Q: What does r2SCAN give for BaSn (Cmcm)?
A: The atomic volume is 40.0 Å3/atom.
As measured, BaSn (Cmcm) has a volume of 38.53 Å³/atom (diffraction).

Task: estimate the r²SCAN with independent particles and HSE06's gap, at 589 nm result for HfSi2PoO8 (I-4m2) (gap: HSE06, wavelength: 589, thickness: 500).
Answer: n at 589 nm (for ħω < direct E_g) 2.04 and Δn at 589 nm (for hν < direct E_g) 0.052

Q: What does r2SCAN give for NaBi2Te4(0001) (R-3m)?
A: The work function φ is 5.69 eV.

Task: estimate the r2SCAN result for CaYSi2 (Pmma).
Answer: atomic volume 22.6 Å3/atom

Q: What does PBE give for NC–Si–NH–Si(O)–H dimers at −1% strain?
A: The destabilisation due to strain and steric congestion is 1.04 eV per dimer and the ionization energy is 5.97 eV.

Q: What does r²SCAN+rVV10 give for the (001) surface of KTaN2 (P4/nmm)?
A: The ionization potential is 3.00 eV.

Q: What does HSE with spin-orbit coupling, exact exchange interpolated by composition give for GaIn3As3Sb (ε = −1%)?
A: The min(E_X, E_L) − E_Γ is 0.535 eV.

Task: estimate the r2SCAN result for K4Y3Cu3S8 (C2/m).
Answer: calculated minimum direct band gap 1.38 eV

Q: What does r2SCAN give for OsPS (P21/c)?
A: The theoretical density is 9.23 g/cm3, the energy relative to the most stable decomposition products is 74 meV per atom and the crystal binding energy relative to isolated atoms is 5.39 eV per atom.
When OsPS (P21/c) is measured, the density is 9.24 g/cm³ (arsenopyrite type, 298 K, X-ray density).

Task: estimate the r2SCAN result for interstitial hydrogen in ZrTa3C4 (C2/m).
Answer: single-atom hydrogen binding energy in the host -1.77 eV, excess volume of the cell with one added H atom over the pristine cell 3.1 Å³ and change in total magnetic moment of the cell on adding one H atom 0.00 Bohr magnetons

Task: estimate the r²SCAN+rVV10 result for the (103) surface of NiTi2S4 (C2/m).
Answer: surface energy σ 0.72 J/m²

Q: What does HSE06 give for four-coordinate vacancy adjacent to Sn and Mg in the polar phase of HfO2 (Δμ(O) = −3 eV)?
A: The trap depth of the first electron is 2.52 eV, the lattice relaxation energy for the first electron is 1.49 eV, the optical detrapping energy of the first captured electron is 4.01 eV and the E_bind is 1.69 eV.

Q: What does VASP (PBE) give for the NV⁻ center in diamond with Si at the back site under (−0.5, −0.5, −0.5)% strain?
A: The axial ZFS parameter is 2754 MHz, the E is 82.4 MHz and the anisotropic hyperfine constant b of ¹³C at C1 is 24.0 MHz.

Task: estimate the r²SCAN+D4 result for HfZrTe2O8 (Pnc2).
Answer: theoretical density 7.19 g/cm3 and energy relative to the most stable decomposition products 56 meV per atom

Task: estimate the HSE06 result for olivine-type LiInGeO4.
Answer: calculated minimum direct band gap 4.31 eV

Q: What does r2SCAN give for ZrIrSi (Pnma)?
A: The atomic volume is 16.0 Å3/atom.

Task: estimate the r2SCAN result for CsGaF4 (P4/mmm).
Answer: magnetic moment 0.00 μB per atom

Task: estimate the r2SCAN result for Co7Al8 (P4/m) (remark: the magnetic order is undecided).
Answer: largest local moment 0.74 Bohr magnetons, μ_0M 0.00 T and absolute DOS spin polarization at E_F 0.0 %

Task: estimate the VASP (LAK) result for the anion-first junction between Ga3InPAs3 and underlying Ga2AsSb held at −1% strain (remark: positive if it keeps its carrier in the second material).
Answer: VBM offset 0.484 eV and conduction band discontinuity 0.0222 eV

Q: What does r²SCAN+rVV10 give for CsCl-type ThTe?
A: The magnetic moment is 0.00 μB per atom.

Q: What does HSE with spin-orbit coupling, exact exchange interpolated by composition give for Ga3InAs4 (ε = +1.4%)?
A: The min(E_X, E_L) − E_Γ is 0.588 eV.

Task: estimate the PBE result for the Si dimer terminated by F on the left atom and Br on the right at a strain of −1.5%.
Answer: destabilisation due to strain and steric congestion 0.19 eV per dimer and ionization energy 5.68 eV

Q: What does r2SCAN give for Ti2SnC MAX phase (P63/mmc)?
A: The atomic volume is 14.9 Å3/atom.

Q: What does r2SCAN give for ringwoodite (Mg2SiO4)?
A: The atomic volume is 9.3 Å3/atom.
In experiments on it, the volume is 9.36 Å³/atom (diffraction).